Within HSE06@PBE, CaAl2Si2-type BaMg$_2$As$_2$ in P$\bar{3}$m1 is found to have a calculated electronic band gap of 1.7 eV.
Within GW (G0W0@PBE), AlB$_3$N$_4$ in P$\bar{4}$3m is found to have a calculated electronic band gap of 5.1 eV.
Li$_2$AgIn in F$\bar{4}$3m was studied in LDA, where its calculated electronic band gap equals 0.0 eV.
Within PBEsol, ordered Mg$_{0.5}$Hg$_{0.5}$S in P$\bar{4}$m2 (+2% biaxial strain in the (001) plane) is found to have a calculated electronic band gap of 1.0 eV.
Within PBEsol, Cu in Fm-3m (+1.5% biaxial strain in the (001) plane) is found to have a calculated electronic band gap of 0.0 eV. Measurements on unstrained Cu (Fm-3m) find a band gap of 0 eV (a metal, no gap).
Within LAK, TiPtSn in F$\bar{4}$3m (on the lattice of TiPtGe) is found to have a calculated electronic band gap of 1.2 eV.
Within GW (G0W0@PBE), B3 BeTe (+1.5% biaxial strain in the (001) plane) is found to have a calculated electronic band gap of 2.6 eV. In experiments on unstrained BeTe (F-43m), the band gap is 2.8 eV (indirect).
Au in I4/mmm was studied in r2SCAN, where its calculated electronic band gap equals 0.0 eV. When Au (Fm-3m) is measured, the band gap is 0 eV (a metal, no gap).
ordered K$_{0.25}$Na$_{0.75}$F in Pm$\bar{3}$m was studied in HSE06@PBE, where its calculated electronic band gap equals 7.8 eV.
K$_2$Se in Fm$\bar{3}$m (on the lattice of K2Te) was studied in revPBE, where its calculated electronic band gap equals 2.0 eV.
BaPbSe$_2$ in P4/mmm was studied in HSE06@PBE, where its calculated electronic band gap equals 1.5 eV.
Li$_3$La in Pm$\bar{3}$m was studied in AM05, where its calculated electronic band gap equals 0.0 eV.
Within rev-vdW-DF2, MgZn2O3 in I-4m2 is found to have a calculated electronic band gap of 1.4 eV. In the lab, MgZn2O3 (alloy, P63mc) shows a band gap of 3.99 eV (film, optical transmission).
zinc-blende CdSe in F$\bar{4}$3m was studied in HSE06@PBE, where its calculated electronic band gap equals 1.4 eV. As measured, it has a band gap of 1.67 eV (zincblende).
AlBNP in P3m1 was studied in HSE06@PBE, where its calculated electronic band gap equals 2.1 eV.
rock-salt CsF in Fm$\bar{3}$m was studied in LDA, where its calculated electronic band gap equals 5.4 eV. When it is measured, the band gap is 9.9 eV.
Within HSE06, wurtzite InN in P63mc (at 3 GPa) is found to have a calculated electronic band gap of 0.8 eV. Measurements on InN (P63mc) at ambient pressure find a band gap of 0.7 eV (photoluminescence).
zinc-blende HgSe (at 2 GPa) was studied in PBE0 (remark: doubtful: the k-mesh, or the interpolation on it, may be too coarse), where its calculated electronic band gap equals 0.5 eV. Measurements on HgSe (F-43m) at ambient pressure find a band gap of 0.0 eV (zero-gap material).
Within GLLB-SC, zinc-blende BAs (at 10 GPa) is found to have a calculated electronic band gap of 1.6 eV. In experiments on BAs (cubic (zinc blende), F-43m) at ambient pressure, the band gap is 1.82 eV (single crystal, 300 K, UV-visible absorption).
Within GW (G0W0@PBE), rock-salt SrTe (-1.2% biaxial strain in the (110) plane) is found to have a calculated electronic band gap of 2.6 eV. Experiment gives unstrained SrTe (Fm-3m) a smallest direct gap of 3.6 eV (optical spectroscopy).
B$_4$C$_3$ in R$\bar{3}$m was studied in HSEsol, where its calculated electronic band gap equals 1.8 eV.
Within PBE0, AlB$_2$N$_2$P in P3m1 is found to have a calculated electronic band gap of 1.6 eV.
Cd2ZnS3 in I-4m2 was studied in PBEsol, where its calculated electronic band gap equals 1.2 eV.
Within PBEsol, ordered Ga$_{0.5}$Sc$_{0.5}$N in R$\bar{3}$m (on the lattice of GaAlN2) is found to have a calculated electronic band gap of 0.6 eV.
AgPt in P$\bar{3}$m1 (on the lattice of AgAl) was studied in PBEsol, where its calculated electronic band gap equals 0.0 eV.
Within GW (G0W0@PBE), rhombohedral LaOF is found to have a calculated electronic band gap of 7.0 eV.
Within LDA (VWN), rhombohedral Sb in R$\bar{3}$m (-0.5% uniaxial strain along [1-100]) is found to have a calculated electronic band gap of 0.0 eV. In experiments on unstrained Sb (amorphous), the band gap is 0.1 eV.
YGaN$_2$ in P$\bar{4}$m2 (-1% biaxial strain in the (001) plane) was studied in PBE0@PBE, where its calculated electronic band gap equals 2.3 eV.
Within PBE0@PBE, GaBPSb in P3m1 (+4.5% biaxial strain in the (0001) plane) is found to have a calculated electronic band gap of 1.4 eV.
Within PBE0, ordered Sc$_{0.5}$Al$_{0.5}$N in P$\bar{4}$m2 (-0.8% biaxial strain in the (001) plane) is found to have a calculated electronic band gap of 4.2 eV.
Sn$_3$STe$_2$ in P$\bar{3}$m1 was studied in PBE, where its calculated electronic band gap equals 0.0 eV.
BaCd$_3$O$_4$ in Pm$\bar{3}$m was studied in r2SCAN, where its calculated electronic band gap equals 0.0 eV.